Computed values

KF₂ (#166)
functional: hybrid DFT (HSE06)
computed band gap: 2.67 eV

Y2NiMg (P4/mmm)
functional: LDA (VWN)+SOC
computed band gap: 0.00 eV

Al₄NP₂Sb (#115)
functional: hybrid DFT (HSE06)
computed band gap: 0.80 eV

YFe₂P₂ (#139), at the lattice parameters of YRu₂P₂
functional: hybrid DFT (HSE06)
computed band gap: 0.00 eV

Z-phase TaCrN (P4/nmm), +1.5% biaxial strain in the (001) plane
functional: AM05
computed band gap: 0.00 eV

Sn₂TaSe₄Te₂ (#12), (001) biaxial strain, ε = +0.5%
functional: HSE06+D3(BJ)
computed band gap: 0.00 eV

AuSbO4 (C2/c)
functional: r2SCANh
computed band gap: 3.23 eV

Ag5Al3 (P4/mmm)
functional: hybrid DFT (HSE06)
computed band gap: 0.00 eV

PbSb₂O₆ (#12)
functional: hybrid DFT (HSE06)
computed band gap: 2.52 eV
experiment: PbSb2O6 (P-31m): band gap 3.54 eV (powder, UV-vis diffuse reflectance)

BaAu₂SiS₃Se (#1)
functional: hybrid DFT (HSE06)
computed band gap: 1.79 eV

TaSi₂C₃ (#186)
functional: MS-PBEl
computed band gap: 0.00 eV

AgTl₂AlF₆ (#225)
functional: mBJ
computed band gap: 4.41 eV

Ca₂SF₂ (#164), [0001], [1-100] shear strain component = +1.5%
functional: hybrid DFT (HSE06)
computed band gap: 4.76 eV

Ta₄C₂Se₂TeS (#8)
functional: DFT (LDA)
computed band gap: 0.00 eV

AlB₃N₄ (#115), P = 12 GPa
functional: GLLB-SC
computed band gap: 5.61 eV

YGaF₆ (#148)
functional: DFT (PBEsol)
computed band gap: 6.74 eV

PdPtB₂ (#119), P = 4.5 GPa
functional: r2SCAN-L
computed band gap: 0.00 eV

K₂YBiS₄ (#10), under uniaxial strain of +0.75% in the [100] direction
functional: hybrid DFT (HSE06)
computed band gap: 2.84 eV

Sc₄CS₂ (#65)
functional: hybrid DFT (HSE06)
computed band gap: 0.00 eV

Al2Se3 (Cc), -2% biaxial strain in the (001) plane
functional: HISS
computed band gap: 3.49 eV
experiment: unstrained Al2Se3 (α, monoclinic, Cc): band gap 3.1 eV

Y₂HfTiN₂O₄ (#5)
functional: hybrid DFT (HSE06)
computed band gap: 3.34 eV

CsZn₂BO₃Cl₂ (#155), (0001) biaxial strain, ε = -1%
functional: GW (G0W0@HSE06)
computed band gap: 6.82 eV

ScAgO2 (P63/mmc), at 12 GPa
functional: evGW0@r2SCAN
computed band gap: 3.96 eV
experiment: ScAgO2 (R-3m) at ambient pressure: optical gap 3.8 eV (powder, diffuse reflectance)

MgCO₃ (#150), under uniaxial strain of +2% in the [0001] direction
functional: evGW0@r2SCAN
computed band gap: 8.84 eV